DFT results

SbSe (space group P63/mmc) by DFT-PBEsol => density 6.816 g/cm³, mean distance to the nearest neighbour 2.963 Å, lattice constant a 3.717 Å, lattice constant c 8.174 Å, mean distance from the Sb site to its 6 nearest neighbours 2.963 Å
beta-K2SO4-type barium orthosilicate, under 4 GPa by rigid-ion Morse (force field) => volume 15.6 Å³/atom; vs lab value: Ba2SiO4 (Pnma) at ambient pressure: volume 15.84 Å³/atom (diffraction)
rock-salt SnSb (space group Fm-3m), +3% biaxial strain in the (001) plane, other dimensions held by DFT-PBEsol => density of states within about 0.2 eV of the Fermi level 0.507 states/eV per atom, mean Fermi velocity 12.39 10⁵ m/s, energy relative to the unstrained cell 21.66 meV/atom, mean in-plane stress, positive in tension 4.016 GPa
lanthanum tantalate (space group C2/c, #15) by DFT-PBE => elastic Debye temperature 356.0 K
Cs2ZrCl6 (space group Fm-3m) by DFT-PBEsol => volume 31.4 Å³/atom; vs lab value: volume 31.50 Å³/atom (diffraction)
SnNiCu2 (space group F-43m, #216), under 10 GPa by LDA (VWN) => density of states within about 0.2 eV of the Fermi level 0.364 states/eV per atom, mean Fermi velocity 8.799 10⁵ m/s
ordered Hf0.5Ti0.5O2 (space group I-4m2, #119), under uniaxial strain of +2% in the [001] direction, other dimensions fixed by DFT-PBE => energy relative to the unstrained cell 3.428 meV/atom, uniaxial stress, positive in tension 4.122 GPa
GaMo4Se8 (space group F-43m, #216), biaxial ε∥ = +0.8%, (001) plane by DFT-PBEsol (remark: doubtful: the smearing may have much effect on the result) => net moment 0.06 μB/atom
Cs2NaFeF6 (space group Fm-3m) by DFT (LDA) => bulk modulus 54 GPa
ordered InSe0.5S0.5 (space group P6_3mc, #186) by PBE+D3 => volume 28.3 Å³/atom
Ti2ZrHfO8 (space group Pm, #6), [010] axis strained uniaxially by -0.75% by DFT-PBEsol => energy relative to the unstrained cell 0.273 meV/atom, uniaxial stress, positive in tension -0.584 GPa
AlBSb2 (space group P-3m1, #164) by PBE+D3(BJ) => computed band gap 0.00 eV
ordered W0.5Mo0.5N (space group Imm2, #44), biaxial ε∥ = -0.8%, (010) plane by DFT-r2SCAN => longest distance from Mo to its first shell of neighbours 2.197 Å, strain normal to the (010) plane 0.504 %
ZnMg5Se6 (space group C2/m, #12) by DFT (LDA) => computed band gap 0.84 eV
NbTa3As3P (space group C2, #5), biaxial ε∥ = +0.8%, (001) plane by DFT-PBEsol => computed band gap 0.00 eV
CuNbO3 (space group R-3c), +2% biaxial strain in the (0001) plane by LDA+SOC => computed band gap 0.31 eV; vs lab value: unstrained CuNbO3 (C2/m): band gap 2.0 eV (approximate value)
Hg4S2SeTe (space group P3m1, #156) by DFT-PBEsol => lowest optical phonon at the zone centre (negative if imaginary) 12.83 cm⁻¹
hexagonal lithium antimonide by DFT-HSE06 => computed band gap 1.03 eV; vs lab value: band gap 1.0 eV (α, Na3As type, thermal gap, approximate)
In6PAs3Sb2 (space group P3m1, #156) by DFT-PBEsol => density of states within about 0.4 eV of the Fermi level 0.477 states/eV per atom
Ni3Cu3WTi (space group Pmm2, #25) by DFT-PBEsol => density of states within about 0.2 eV of the Fermi level 0.865 states/eV per atom
vanadium (space group Im-3m, #229), biaxial ε∥ = +1.5%, (110) plane by PET-MAD-S 1.6 (machine-learned potential) => energy relative to the unstrained cell 1.710 meV/atom, mean in-plane stress, positive in tension 1.295 GPa
PtSnSe4 (space group P3m1, #156) by r²SCAN+D3(BJ) => energy of formation -0.43 eV/atom
CuAu-ordered CuInS2 (space group P-4m2), at 2 GPa by DFT-PBEsol => bulk modulus 86 GPa; vs lab value: CuInS2 (I-42d) at ambient pressure: bulk modulus 75 GPa
B4P2AsSb (space group R3m, #160) by DFT-PBE => bulk modulus 133 GPa